[PBE] ordered Sn₀.₅Si₀.₅O₂ (I4₁/amd), (110) face, 9.3-Å-thick slab: E_vac − E_CBM = 6.12 eV
[LDA] WMoSe₂Te₂ (Pm), atomically thin sheet, N = 2 layers (remark: doubtful): E_vac − E_CBM = 4.02 eV
[PW91] MoSeTe, atomically thin sheet (remark: doubtful): E_vac − E_CBM = 4.32 eV
[LDA] ordered W₀.₅Mo₀.₅Se₂ (C2/m), atomically thin sheet, N = 2 layers: E_vac − E_CBM = 4.22 eV
[LDA] GeSi4 (C2/m), (100) surface, 11.3 Å film, hydrogen-capped: E_vac − E_CBM = 3.66 eV
[LDA] 4H-SnS₂, atomically thin sheet, 1-layer-thick film: E_vac − E_CBM = 5.43 eV; vs measured: SnS2 (P-3m1): electron affinity 4.16 eV (single crystal, 300 K, slight surface contamination, possible band bending, XPS and IPES)
[PBEsol] mercury zinc telluride Hg₂ZnTe₃ (Imm2), (010) face, 13.8-Å-thick slab: E_vac − E_CBM = 4.53 eV
[PBEsol] anti-Ruddlesden-Popper Sr₄Sb₂O (I4/mmm), (100) face, 9.9-Å-thick slab: E_vac − E_CBM = 2.40 eV
[PBEsol+D3(BJ)] Sb₂Se₃ (Pnma), atomically thin sheet, 1-layer-thick film: E_vac − E_CBM = 4.46 eV; vs measured: Sb2Se3 (Pnma): electron affinity 4.15 eV
[HSE06@PBE] Hf₂Zr₂Se₅S₃, atomically thin sheet: E_vac − E_CBM = 4.73 eV
[LDA] orthorhombic GeS (Pnma), sheet, 1 layer (remark: doubtful: it relaxed to a cell whose proportions differ from the given one's by over 8%): E_vac − E_CBM = 3.52 eV; vs measured: GeS (Pnma): electron affinity 4.11 eV (photoemission ionisation energy minus band gap)
[r2SCAN+rVV10] La2ScFeO6 (P-6m2), (11-20) surface, 7.6 Å film (remark: not the ground state): E_vac − E_CBM = 2.78 eV